First-principles data

According to DFT (PBE), Li2MgZn intermetallic in F-43m, #216 has a ρ_calc of 2.46 g cm⁻³, an E_compound − E_competing phases of 9 meV atom⁻¹, a cohesive energy of 1.59 eV atom⁻¹ and a DOS at E_F of 0.37 per eV per atom.

According to r2SCAN+D4, (Se3S5)(Br2)2 in Cm, #8 has an E_form of 0.0 eV atom⁻¹.

At the HSEsol level, the cesium silver bromide CsAgBr2 in Cmcm, #63 shows a calculated smallest direct band-gap energy E_g,dir of 3.63 eV, a ρ_calc of 5.06 g cm⁻³ and an E_compound − E_competing phases of 0 meV atom⁻¹.

Experiment gives TiCu (amorphous) a density of 6.25 g/cm³. At the r2SCAN meta-GGA level, γ-TiCu in P4/nmm, #129 shows a ρ_calc of 6.56 g cm⁻³, an E_compound − E_competing phases of -10 meV atom⁻¹, a cohesive energy of 4.43 eV atom⁻¹ and a DOS at E_F of 0.58 per eV per atom.

At the r2SCAN meta-GGA level, Li6NbPS8 in P-42m, #111 shows a ρ_calc of 2.12 g cm⁻³, an E_compound − E_competing phases of 21 meV atom⁻¹ and a cohesive energy of 3.88 eV atom⁻¹.

In the lab, BaBOF3 (Pnma) shows a volume of 14.17 Å³/atom (diffraction). At the r2SCAN meta-GGA level, BaBOF3 in P21, #4 shows a cell volume per atom of 13 A^3/atom.

At the HSE06 hybrid DFT level, cubic K2Sn2O3 shows a calculated band-gap energy of 1.9 eV.

At the r2SCAN meta-GGA level, the palladium thallium bismuth sulfide Pd3Tl2BiS in R3m, #160 shows a cell volume per atom of 21 A^3/atom.

According to PET-OMATPES, in a cluster expansion on structures that the potential relaxed and DFT didn't, Sr2Eu2Sb2O in I4/mmm, #139 (pair: Eu Sr) has an order–disorder temperature T_OD from a cluster expansion (CE) of ML-potential energies of 1114 K, a fraction of antisite defects at 1000 K (ML potential cluster expansion) of 17.6 % and a cluster-expansion ordering energy based on a machine-learned interatomic potential of 38 meV atom⁻¹.

According to r2SCAN meta-GGA, LuRu intermetallic in Pm-3m, #221 has a net magnetization of 0.0 μB/atom.

At the G0W0 with spin-orbit coupling level, PdCl2 in C2/m shows a calculated band-gap energy of 2.5 eV.

At the r2SCAN+U level, ScTiO3 in Cc shows an E_form of -3.5 eV atom⁻¹.